Calculated properties

Calculations on rhombohedral CuInC₂O₆ (R3̄) with DFT (PBE) yield a computed band gap of 0.33 eV.
With HSEsol, we obtain for tetragonal Na₃V₆N₁₁ (P4bm) (at 2.5 GPa) a computed band gap of 1.58 eV.
With r2SCAN+D3(BJ), we obtain for Au2ClBr (P4/mmm) a computed band gap of 0.00 eV.
With DFT (PBE), we obtain for tetragonal CdInGaSe₄ (I4̄) (-1.5% biaxial strain in the (110) plane) a computed band gap of 1.06 eV.
Calculations on monoclinic ZrPtS₄ (P2/m) (+3% uniaxial strain along [010], other dimensions held) with HSE03 yield a computed band gap of 1.01 eV.
In the lab, MgZn3O4 (alloy, P63mc) shows a band gap of 3.83 eV (film, optical absorption). With PBE0@PBE, we obtain for MgZn3O4 (P3m1) (+2.4% biaxial strain in the (11-20) plane, other dimensions held) a computed band gap of 3.55 eV.
Calculations on monoclinic ZrSi₅N₈ (Pm) with HSE06@PBE yield a computed band gap of 4.02 eV.
Calculations on Pb3Se2Te (P-3m1) with HSE06 hybrid DFT yield a computed band gap of 0.98 eV.